DFT results

- half-Heusler ZrNiSn: PBE0 calculated least direct gap 1.84 eV; vs lab value: smallest direct gap = 1.0 eV (half-Heusler, single crystal, optical reflectivity with Kramers-Kronig analysis)
- zinc-blende GaSb: optB86b-vdW longitudinal speed of sound 4.00 km/s, transverse speed of sound 2.32 km/s, Debye temperature 247 K; vs lab value: longitudinal speed of sound = 4.26 km/s (298 K), transverse speed of sound = 2.52 km/s, Debye temperature = 270 K (sphalerite, at 80 K)
- corundum-type Mg4Ta2O9, on the r2SCAN structure: TASK calculated band gap 5.6 eV
- tetragonal Cd3P2: B3LYP calculated band gap 0.8 eV; vs lab value: band gap = 0.5 eV (tetragonal, approximate value)
- spinel ZnGa2O4 (Fd-3m, No. 227): r2SCAN highest phonon at Γ with LO-TO splitting 708 cm⁻¹
- RuO2 (P42/mnm, No. 136): B3LYP calculated least direct gap 0.85 eV
- NbMn2 (P63/mmc, No. 194): LDA magnetic moment 0.0 μB per atom
- NbBr5 (P-1, No. 2), on the r2SCAN+rVV10 structure: r²SCAN+rVV10 with independent particles and HSE06's gap, where absorption reaches 1 per μm (remark: by direct transitions alone, 0.13 eV above the indirect gap) calculated optical gap 2.54 eV; vs lab value: NbBr5 (phase not stated): band gap = 2.0 eV